DFT results

When ordered Al0.5InGa0.5O3 (No. 146) is calculated with GGA-PBEsol, the electron effective mass m* is 0.22 m_0.
We ran GGA-PBEsol on ordered Ga0.2Al0.8P (No. 82) (remark: doubtful) and found that its electron effective mass m* is 0.33 m_0.
When Cd3Hg3Se2Te4 (P3m1) is calculated with GGA-PBE, the a-axis lattice constant is 4.609 Å and the unit cell dimension c is 22.53 Å.
We ran GGA-PBE on Hf3CN2 (No. 12) and found that its theoretical E_gap is 0.00 eV.
We ran GGA-PBEsol on Ga_{Si} (next to 2 Ge and 2 Si) in ordered Si0.5Ge0.5 (No. 119) (substitution level 1/15) and found that its substitution energy E_sub is 0.39 eV.
We ran GGA-PBE on V_{Al} (q = 0) (site 5 of 8) in ordered AlP0.375As0.625 (No. 8) (supercell size: 32 atoms) (remark: doubtful: the moment doesn't fit the electron count, so bands are partly filled on this k-mesh) and found that its M_tot per cell is 1.113 Bohr magnetons and its largest atomic spin magnetic moment is 0.119 Bohr magnetons.
We ran HSE06@PBE on a sheet of alpha-GeSe (Pnma) (2 layers) and found that its conduction band minimum below the vacuum level is 3.31 eV. When GeSe (Pnma) is measured, the electron affinity is 4.27 eV (ionisation energy less the band gap).
We ran GGA-PBE on a (001) slab of PtAl (t ≈ 10 Å, outermost Al atoms replaced with Co) and found that its mean distance to the closest neighbouring atom is 2.545 Å, its thickness d from the bottommost to the topmost atom is 7.875 Å and its substituent–host nearest-neighbor distance in the film is 2.560 Å.
We ran GGA-PBE on the (10-10) surface of 1T-NiTe2 (P-3m1) (6.7 Å film) and found that its E_surf is 0.36 J/m².
We ran PET-OMat-S (machine-learned potential) on La3LuO6 (P3m1) and found that its volume is 15.6 Å³/atom.
When a neutral Mg-on-Sn antisite in MgSnBi2 (R3m) (28-atom cell) is calculated with PBE+D3(BJ) (remark: doubtful), the density of states N(E) averaged over approximately EF ± 0.4 eV is 0.342 states/eV per atom.
We ran SevenNet-0 (machine-learned potential) on a TiTa2(0001) slab (No. 164) (14.1-Å-thick slab) and found that its E_surf is 2.65 J/m².
When rock-salt silver bromide is calculated with GFN1-xTB (tight binding), the Hill shear modulus is 10.84 GPa, the polycrystalline Young's modulus (Hill) is 30.51 GPa, the C11 is 85.37 GPa, the C12 is 39.50 GPa, the C44 is 6.22 GPa and the ν_VRH is 0.407. Experiment gives it a shear modulus of 8.7 GPa (isotropic-solid value), a Young's modulus of 24.7 GPa, a C11 of 56.3 GPa (bromyrite, single crystal, 299 K), a C12 of 32.7 GPa (NaCl type, single crystal, 300 K), a C44 of 7.2 GPa (bromyrite, single crystal, 299 K) and a Poisson's ratio of 0.399 (rock salt, single crystal, 300 K, Hill average of measured single-crystal constants, ultrasonic pulse).
We ran GGA-PBEsol on V_{P} (q = 0) (site 4 of 4) in InGa5P6 (No. 8) (36 atoms per supercell, pure elements as reference) and found that its E_f is 3.53 eV.
When ZrTi5N6 (No. 12) is calculated with GGA-PBE, the volume is 10.1 Å³/atom.
We ran r²SCAN+SOC on the (111) surface of α′-Ag3In (Pm-3m) (7.3 Å film) (remark: doubtful) and found that its density of states N(E) averaged over approximately EF ± 0.2 eV is 0.501 states/eV per atom.
We ran PW91 on a C16 Zr2Ni(101) slab (4.1-Å-thick slab) and found that its WF is 2.91 eV.
When the (110) surface of TiTaNbC3 (I4mm) (8.9 Å film) is calculated with r²SCAN+rVV10, the density of states N(E) averaged over approximately EF ± 0.2 eV is 0.244 states/eV per atom.
When a monoclinic hafnium oxide(001) slab (7.8-Å-thick slab) is calculated with PW91 (remark: doubtful: it includes the strain energy of another functional's geometry), the E_surf is 1.37 J/m².
We ran GGA-PBE on SrLiSn (No. 194) and found that its density of states N(E) averaged over approximately EF ± 0.4 eV is 0.218 states/eV per atom.
When palladium monosilicide (PdSi) (No. 129) is calculated with DFT-LDA (remark: doubtful: it includes the strain energy of another functional's geometry), the ΔEf is -0.56 eV/atom. In the lab, PdSi (Pnma) shows a formation enthalpy of -57.8 kJ/mol.
When wurtzite aluminum antimonide is calculated with GGA-PBE, the theoretical smallest direct gap is 0.933 eV. When AlSb (F-43m) is measured, the smallest direct gap is 2.3 eV (300 K).
When ordered Sn0.125Si0.375Ge0.5 (No. 215) is calculated with GGA-PBE, the alloy formation enthalpy from the F-43m parent compounds SiGe and SnGe is 41.46 meV per atom.
When a CuGaSSe(010) slab (No. 9) (3.8-Å-thick slab) is calculated with GGA-PBEsol, the ionization potential is 5.72 eV.
We ran PET-OMAD-S (machine-learned potential) on AuCuSn2 (No. 164) and found that its C44 is 36.45 GPa.
When P_{O} (next to 1 Al and 2 Ga) in GaAlO3 (No. 9) (substitution level 1/24) is calculated with PBE+D3(BJ), the theoretical max. energy gap near EF is 1.489 eV and the theoretical energy gap between occupied and unoccupied states is 1.123 eV. When GaAlO3 (alloy, R-3c) is measured, the band gap is 6.45 eV (film, XPS energy-loss onset).
We ran GGA-PBEsol on TaVC2 (P4/mmm) and found that its density of states N(E) averaged over approximately EF ± 0.2 eV is 0.489 states/eV per atom and its Fermi-surface average of vF is 5.334 10⁵ m/s.
We ran GGA-PBE on ordered Sn0.75Si0.25O2 (No. 47) and found that its ρ is 6.167 g/cm3, its mean distance to the closest neighbouring atom is 1.969 Å, its a-axis lattice constant is 3.121 Å, its b lattice parameter is 6.588 Å, its unit cell dimension c is 6.708 Å and its average bond length from Sn to its 6 closest atoms is 2.066 Å.
We ran HSE06@PBE on B6N5P (No. 146) and found that its theoretical max. energy gap near EF is 4.875 eV and its theoretical energy gap between occupied and unoccupied states is 4.875 eV.
When BaCdPF (No. 129) is calculated with GGA-PBEsol, the theoretical smallest direct gap is 1.045 eV.
We ran GGA-PBE on a MoW5(010) slab (No. 65) (20.2-Å-thick slab) and found that its WF is 4.84 eV.
We ran DFT-LDA on V_{Ga} (q = 0) (site 1 of 2) in Ga2AlP3 (No. 156) (supercell size: 24 atoms) and found that its theoretical max. energy gap near EF is 1.158 eV and its theoretical energy gap between occupied and unoccupied states is 0.000 eV.